RuZrSr<sub>2</sub>O<sub>6</sub> in #225 by MACE-MPA-0 (machine-learned potential) → shear modulus (Hill average) 69.71 GPa, Young's modulus (Hill average) 182.3 GPa, elastic constant C11 292.7 GPa, elastic constant C12 90.89 GPa, elastic constant C44 54.22 GPa, Poisson's ratio (Hill average) 0.308
C<sub>5</sub>BCl<sub>2</sub>MnO<sub>5</sub> in #43, at 1 GPa by HSE06+D3 → calculated smallest direct gap 5.051 eV
Zr2Cr2AlC3 in P63/mmc, on the lattice of Ti2Cr2AlC3 by DFT (PBEsol) → mean distance to the nearest neighbour 2.102 Å, mean distance from the Zr site to its 6 nearest neighbours 2.214 Å
C<sub>18</sub>H<sub>12</sub>ClN<sub>3</sub>O<sub>3</sub> in #2 by vdW-DF2 → volume 10.4 Å³ per atom; vs measured: volume 10.51 Å³/atom (293 K, diffraction)
K<sub>2</sub>SI<sub>3</sub>Br<sub>3</sub> in #42 by DFT (r2SCAN) → volume 35.2 Å³ per atom
Ag3SO4F in P-43m, -3.6% biaxial strain in the (001) plane, other dimensions held by PBEsol+D3(BJ) → calculated band gap 0.58 eV
β-BeO by r2SCANh → calculated smallest direct gap 9.079 eV; vs measured: BeO (wurtzite, P63mc): band gap 10.6 eV
Ga<sub>4</sub>In<sub>3</sub>Sb<sub>4</sub>As<sub>3</sub> in #160, ε<sub>biax</sub> = +2.4% in the (0001) plane by DFT (r2SCAN) → energy relative to the unstrained cell 11.00 meV/atom, mean in-plane stress, positive in tension 2.483 GPa
Ti4SeTe7 in Pm by DFT (r2SCAN) (remark: doubtful: it includes the strain energy of another functional's geometry) → formation energy -0.78 eV per atom
Pt2NiCu9 in Cmmm by PET-OMat-S (machine-learned potential) → lowest optical phonon at the zone centre (negative if imaginary) 61.94 cm⁻¹
ZnMgCo<sub>4</sub>Zr<sub>2</sub> in #38 by PET-OMat-S (machine-learned potential) (remark: without LO-TO splitting) → highest zone-center phonon 339 cm⁻¹
InCuCo in #107, at 4 GPa by optB88-vdW → density of states within about 0.2 eV of the Fermi level 0.665 states/eV per atom, mean Fermi velocity 3.062 10⁵ m/s
Bi-IV in Cmce, -0.75% biaxial strain in the (010) plane by DFT (PBEsol) → density of states within about 0.2 eV of the Fermi level 0.547 states/eV per atom, energy relative to the unstrained cell 0.671 meV/atom, mean in-plane stress, positive in tension -0.604 GPa
In2Ga2AlSb5 in I-4m2 by MN12-SX → calculated band gap 0.43 eV
Hg<sub>2</sub>PbSTe<sub>2</sub> in #156 by DFT (r2SCAN) → calculated band gap 0.00 eV
Sr<sub>2</sub>Ge<sub>3</sub>S<sub>8</sub> in #12 by hybrid DFT (HSE06) → calculated band gap 1.48 eV
HfV2Ta6C6 in Immm, -2.4% biaxial strain in the (010) plane by DFT (r2SCAN) → volume 12.2 Å³ per atom
Ag2HgSnSe4 in Pmn21, +2% uniaxial strain along [001], other dimensions held by MACE-MPA-0 (machine-learned potential) → energy relative to the unstrained cell 2.493 meV/atom, uniaxial stress, positive in tension 1.348 GPa
β-HgS in #216, +3.6% uniaxial deformation along [110] by SevenNet-l3i5 (machine-learned potential) → energy relative to the unstrained cell 4.160 meV/atom, uniaxial stress, positive in tension 1.385 GPa
ZrGeO<sub>4</sub> in #65 by DFT (PBEsol) → lowest optical phonon at the zone centre (negative if imaginary) 122.8 cm⁻¹, mean electronic relative permittivity 4.937, long-wavelength refractive index (mean over directions) 2.222
CuLi<sub>8</sub> in #139 by hybrid DFT (HSE06) → calculated band gap 0.00 eV
ordered Hg<sub>0.75</sub>Zn<sub>0.25</sub>S in #38, Imm2 site ordering by PET-OMat-S (machine-learned potential) → energy relative to the P-43m order 10.58 meV/atom
KFr<sub>2</sub>I<sub>3</sub> in #164, P3m1 site ordering, fraction of unlike pairs = 17% by DFT (PBEsol) → formation energy -1.61 eV per atom
CsAsH in C2/m by r2SCAN50 → calculated band gap 3.45 eV
InSc<sub>2</sub>Te in #160 by PET-OMAD-S (machine-learned potential) → lowest optical phonon at the zone centre (negative if imaginary) 80.90 cm⁻¹
Ag<sub>2</sub>ScNaCl<sub>6</sub> in #146, at 3 GPa by DFT (PBEsol) → volume 21.5 Å³ per atom
InPd6Te in P4/mmm by hybrid DFT (HSE06) → density of states within about 0.2 eV of the Fermi level 0.309 states/eV per atom
Rh<sub>2</sub>USi<sub>2</sub> in #139 by DFT (r2SCAN) → density of states within about 0.4 eV of the Fermi level 0.574 states/eV per atom, largest spin moment on one atom 2.312 μB; vs measured: ordered moment 1.95 μB (ThCr2Si2 type, for U)
cubic TaNaO<sub>3</sub> in #221 by DFT (LDA) → calculated smallest direct gap 3.009 eV; vs measured: TaNaO3 (orthorhombic, Pnma): band gap 4.1 eV (direct)
Co<sub>9</sub>WVTi in #160, ε<sub>biax</sub> = -3.6% in the (11-20) plane by PET-OMat-S (machine-learned potential) → volume 10.8 Å³ per atom
Co<sub>3</sub>Ti in #166 by EAM (force field) → volume 12.6 Å³ per atom; vs measured: Co3Ti (Pm-3m): volume 11.80 Å³/atom (diffraction)
Pb<sub>2</sub>LaCsO<sub>6</sub> in #123 by DFT (r2SCAN) → volume 15.7 Å³ per atom